Simulation summary

r2SCAN+rVV10 gives Ga7Te10 in R32 a formation energy of -0.39 eV/atom. Experimentally, it has a formation enthalpy of -958 kJ/mol (relying on a tabulated enthalpy of Ga₂Te₃, at 298 K, by the electromotive force method).

r2SCAN+D4 gives Hf3TiPo2 in Pmma a net magnetic moment of 0.00 μB/atom.

r2SCAN gives V3Ni2Si in Fd-3m a shear modulus of 110 GPa and a Young's modulus of 278 GPa.

HSE06 predicts that TlBi4V5W4O32 in P1 has a calculated least direct gap of 2.47 eV and a calculated band gap with spin-orbit coupling of 2.08 eV.

PBEsol gives Ag2OsO6 in P42/mnm, no. 136 a density of 7.78 g/cm³, an energy above competing phases of 143 meV/atom and a states at Fermi level of 0.55 per eV per atom.

a learned potential, on slabs that it relaxed and DFT didn't gives Cu3Ta7O19 in P63/m, no. 176 a mean surface energy of the equilibrium shape, from slabs that a learned potential relaxed and DFT didn't of 1.47 J/m², a share of the equilibrium shape on its main form of face, from slabs that a learned potential relaxed and DFT didn't of 30 %, a flatness of the equilibrium shape, from slabs that a learned potential relaxed and DFT didn't of 1, an elongation of the equilibrium shape, from slabs that a learned potential relaxed and DFT didn't of 1.38 and a sphericity of the equilibrium shape, from slabs that a learned potential relaxed and DFT didn't of 0.94.

r2SCAN+rVV10 gives the rhombohedral arsenic(III) telluride (0001) surface an ionization energy of 4.98 eV.

HSE06 with spin-orbit coupling predicts that NaInS2 in R-3m, no. 166 has a calculated band gap of 2.81 eV. In experiments on it, the band gap is 2.3 eV.

r2SCAN gives the La13Ir3O24 (3-2-12) surface in R-3, no. 148 a work function of 3.68 eV.

r2SCAN gives Ni3RhPt2 in C2/m, no. 12 a shear modulus of 112 GPa and a Young's modulus of 288 GPa.

r2SCAN predicts that Zn at infinite dilution in beta-ditantalum nitride has a heat of solution of Zn on Ta's site of 1.92 eV, a heat of solution of Zn on Ta's site at saturation of 2.07 eV, a change of volume by one atom of Zn on Ta's site of -0.5 Å³ and a binding energy of Zn on Ta's site with a vacancy of 0.91 eV.

HSE06 predicts that ordered In0.8Ga0.2As in P21, no. 4 has a calculated least direct gap of 0.54 eV, a calculated band gap with spin-orbit coupling of 0.42 eV, a density of 5.51 g/cm³ and an energy above competing phases of 13 meV/atom. In the lab, In0.8Ga0.2As (alloy, zinc blende, F-43m) shows a band gap of 0.51 eV (film, 300 K, photoluminescence) and a band gap of 0.55 eV (film, 77 K, photoluminescence).

r2SCAN predicts that Ba2Ta7O8NS in P4/nmm, no. 129 has a density of 10.33 g/cm³, an energy above competing phases of 98 meV/atom, a cohesive energy of 7.10 eV/atom and a states at Fermi level of 0.14 per eV per atom.

r2SCAN+rVV10 gives Sc5O7 in C2/m, no. 12 a shear modulus of 98 GPa and a Young's modulus of 251 GPa.

r2SCAN+rVV10 predicts that Y4C4Te in P-1, no. 2 has a bulk modulus of 58 GPa.

r2SCAN gives Mn2FeVN4 in P4/mmm, no. 123 a calculated band gap of 0.00 eV.